DFT results

When the (11-20) surface of TaVN2 (space group P-6m2) (7.1 Å film) is calculated with r2SCAN meta-GGA (remark: doubtful: it includes the strain energy of another functional's geometry), the γ_surf is 3.07 J m⁻².

We ran DFT (PBEsol) on a (100)-oriented intermetallic BaZn2Sn2 surface (space group P4/nmm, no. 129) (4.7 Å thick) and found that its mean nearest-neighbor separation is 2.808 Å, its vertical distance between the film's topmost and bottommost nuclei is 2.740 Å and its shortest nearest-neighbor distance is 2.618 Å.

We ran DFT (PBEsol) on potassium mercury phosphide (K4HgP2) (space group R-3m, no. 166) and found that its a is 5.609 Å, its c-axis lattice parameter is 26.90 Å, its density is 2.848 g/cm^3, its mean nearest-neighbor separation is 2.892 Å and its shortest nearest-neighbor distance is 2.389 Å. Measurements on it find a = 5.671 Å (single crystal, single-crystal X-ray diffraction).

We ran DFT (PBEsol) on GaBNSb (space group R3m, no. 160) and found that its theoretical band gap is 0.00 eV.

When the (11-20) surface of PTaC2 (space group R3m) (12.1 Å film) is calculated with DFT (PBE) (remark: doubtful: the cells may differ in a second way, such as a distortion that only some of them made, so their differences needn't come from the stated change), the N(E) within ~0.2 eV of EF is 0.479 states/eV per atom.

We ran DFT (PBE) on the (11-20) surface of SrMg2Bi2 (space group P-3m1) (9.6 Å film) and found that its VBM depth below vacuum is 4.00 eV.

When a (11-20)-oriented SnSiGe2 surface (space group R3m, no. 160) (H-terminated 6.2 Å slab) is calculated with DFT (PBE) (remark: doubtful: it includes the strain energy of another functional's geometry), the surface energy referenced to the bulk and molecular H2 is 0.141 J m⁻².

When a neutral I monovacancy in B1 NaI (32-atom supercell) is calculated with HSE06@PBE, the theoretical maximum bandgap in the neighbourhood of the Fermi energy is 3.209 eV, the theoretical highest occupied to lowest unoccupied eigenvalue gap is 0.462 eV, the total spin moment per cell is 1 Bohr magnetons and the largest local spin magnetic moment μ_spin is 0.011 Bohr magnetons. When undoped NaI (rock salt, Fm-3m) is measured, the band gap is 5.9 eV (mostly low-temperature values).

When a (110)-oriented chalcopyrite AgGaS2 surface (4.0 Å thick) is calculated with PET-OMAD-S (machine-learned potential), the γ_surf is 0.36 J m⁻².

We ran r2SCAN meta-GGA on InCu3O2 (space group R-3m) and found that its N(E) within ~0.4 eV of EF is 0.090 states/eV per atom.

When a Hf atom occupying a Zr lattice site in ZrCuSiAs (space group P4/nmm, no. 129) (1/8 substitution) is calculated with DFT (PBEsol), the a is 3.638 Å, the c-axis lattice parameter is 9.497 Å, the average of the 8 shortest interatomic distances from the doping site is 2.756 Å and the relative change in volume per atom is -0.199 %.

When the (100) facet of zirconium nickel silicide (ZrNiSi2) (space group Pmn2_1, no. 31) (5.8 Å thick) is calculated with DFT-LDA (remark: doubtful: it includes the strain energy of another functional's geometry), the γ_surf is 1.81 J m⁻².

When intermetallic FeCo2Ni3 (space group C2/m, no. 12) is calculated with PET-OMat-S (machine-learned potential), the ΔEf is -0.01 eV per atom.

When a neutral Se monovacancy (next to 3 Hf) in HfTiSe2Te2 (space group P3m1, no. 156) (24-atom simulation cell, with respect to the elemental phases) is calculated with r2SCAN+D3(BJ), the E_f is 4.30 eV.

When a 2D sheet of Bi2Sb4Se3Te6 is calculated with HSE06 hybrid DFT, the VBM depth below vacuum is 5.45 eV.

When a neutral Ti vacancy (next to 2 C and 4 N) in Ti5CN4 (space group C2/m) (30-atom cell) is calculated with r2SCAN meta-GGA, the mean outward NN displacement Δr around the defect is 0.078 Å and the maximum host-atom displacement is 0.107 Å.